Simulation summary

## Cs8Na2In2OS7 (space group P1)
DFT-HSE06 results
calculated least direct gap: 3.57 eV
calculated band gap with spin-orbit coupling: 3.56 eV

## TlBi$_3$In$_7$SbS$_{18}$ (space group Pm, monoclinic)
HSE06+D3 results
calculated least direct gap: 2.24 eV
density: 5.73 g/cm³
energy above competing phases: 28 meV/atom

## ordered In$_{0.75}$Al$_{0.25}$P (space group P$\bar{4}$3m, cubic)
DFT-HSE06 results
calculated least direct gap: 2.02 eV
calculated band gap with spin-orbit coupling: 1.99 eV
experiment: In0.75Al0.25P (alloy, P63mc): band gap 2.05 eV (nanostructure, 300 K, cathodoluminescence)

## Ca$_4$As$_2$Se (space group R$\bar{3}$m, rhombohedral)
DFT-HSE06 results
calculated least direct gap: 2.68 eV
calculated band gap with spin-orbit coupling: 2.26 eV

## YSiTe3 (space group R-3)
DFT-HSE06 results
calculated least direct gap: 1.90 eV

## TlCa$_2$Mo$_2$ReO$_{12}$ (space group C2/c, monoclinic)
DFT-r2SCAN results
calculated least direct gap: 2.84 eV

## Y$_{11}$Bi$_4$InS$_{24}$ (space group P$\bar{1}$, triclinic)
DFT-HSE06 results
calculated least direct gap: 2.64 eV
density: 4.32 g/cm³

## chalcopyrite cadmium tin diarsenide
DFT-HSE06 results
calculated least direct gap: 0.22 eV
density: 5.57 g/cm³
experiment: band gap 0.26 eV (chalcopyrite), density 5.716 g/cm³ (chalcopyrite, 298 K, X-ray)

## AuGaO$_2$ (space group R$\bar{3}$m, rhombohedral)
DFT-HSE06 results
calculated least direct gap: 2.95 eV
calculated band gap with spin-orbit coupling: 0.98 eV
density: 10.30 g/cm³
energy above competing phases: 31 meV/atom

## Ba$_3$In$_2$P$_4$ (space group C2/c, monoclinic)
HSEsol results
calculated least direct gap: 1.76 eV
calculated band gap with spin-orbit coupling: 1.76 eV
density: 4.82 g/cm³
energy above competing phases: -21 meV/atom

## PuB$_2$O$_6$ (space group C2/c, monoclinic)
DFT-HSE06 results
calculated least direct gap: 3.59 eV
calculated band gap with spin-orbit coupling: 3.53 eV

## PbCdI4 (space group Pnma)
DFT-HSE06 results
calculated least direct gap: 3.11 eV

## NaWS$_4$ (space group P1, triclinic)
DFT-HSE06 results
calculated least direct gap: 2.00 eV
calculated band gap with spin-orbit coupling: 1.92 eV

## CdZnInAlAs2S2 (space group P21)
DFT-r2SCAN results
calculated least direct gap: 1.60 eV

## Ca$_3$CdZnAs$_2$S$_2$ (space group R$\bar{3}$m, rhombohedral)
DFT-HSE06 results
calculated least direct gap: 1.52 eV

## NaSr5GeSe5 (space group Cm)
DFT-HSE06 results
calculated least direct gap: 1.94 eV
calculated band gap with spin-orbit coupling: 1.91 eV